PBEsol predicts that ZrMo₃C₂N₂ [#12] has a volume of 10.6 Å³ per atom.
PET-OMat-S (machine-learned potential) predicts that Ag₂HgGeSTe₃ [#8] has a volume of 31.1 Å³ per atom.
PET-OMat-S (machine-learned potential) gives Sc₂Ni₂GaSi [#12] a volume of 14.8 Å³ per atom.
r²SCAN predicts that CdBe₂Se₂S [#9] has a volume of 19.4 Å³ per atom.
EAM (force field) gives AgCu [#166] a volume of 14.8 Å³ per atom.
LDA predicts that RuCo₂PtAl₄ [#123] has a volume of 12.2 Å³ per atom.
MACE-MPA-0 (machine-learned potential) predicts that Mn₃PtNi₄ [#12] has a volume of 12.6 Å³ per atom.
r²SCAN gives Ag₂V₃S₆Te [#189] a volume of 17.8 Å³ per atom. Experiment gives Ag2V3S6Te (P-62m) a volume of 17.74 Å³/atom (293 K, diffraction).
PBEsol predicts that Ag7In3 [C2/m] has a volume of 18.0 Å³ per atom.
r²SCAN gives Mn₂Fe₃Ni₃ [#99] a volume of 12.0 Å³ per atom.
rev-vdW-DF2 gives HfCl₂Br₂ [#13] (remark: doubtful: two programs disagree under rev-vdW-DF2) a volume of 29.7 Å³ per atom.
PET-OMAD-S (machine-learned potential) predicts that AlIn₄NAs₃Sb [#8] has a volume of 24.7 Å³ per atom.
PBEsol predicts that Hf₈Co₄CuRh₃ [#139] has a volume of 15.9 Å³ per atom.
r²SCAN predicts that AlGa₅Si₆P₆ [#8] has a volume of 20.3 Å³ per atom.
EAM (force field) predicts that Pd₅Au₃ [#65] has a volume of 15.6 Å³ per atom.
PET-OMat-S (machine-learned potential) gives Fe₄Rh₅Cu [#123] a volume of 13.4 Å³ per atom.
PBEsol gives Mg₈Bi [#139] a volume of 23.3 Å³ per atom.
r²SCAN predicts that Ca₂MgTl₄Al₂ [#12] has a volume of 25.4 Å³ per atom.
HSE06 gives YTlGeBr₆ [#149] a volume of 37.4 Å³ per atom.
PBEsol gives Y₃Rh₂In [#123] a volume of 21.6 Å³ per atom.
r²SCAN gives Ni₂CuAl₄ [#38] a volume of 13.1 Å³ per atom.
r²SCAN+D3(BJ)-ATM gives ZrTa2WC4 [R3m] a volume of 11.2 Å³ per atom.
rVV10 predicts that 2H-niobium(IV) telluride [#194] has a volume of 27.7 Å³ per atom. In the lab, NbTe2 (C2/m) shows a volume of 26.20 Å³/atom (diffraction).
r²SCAN predicts that Ti₃TaC₂N₂ [#166] has a volume of 10.1 Å³ per atom.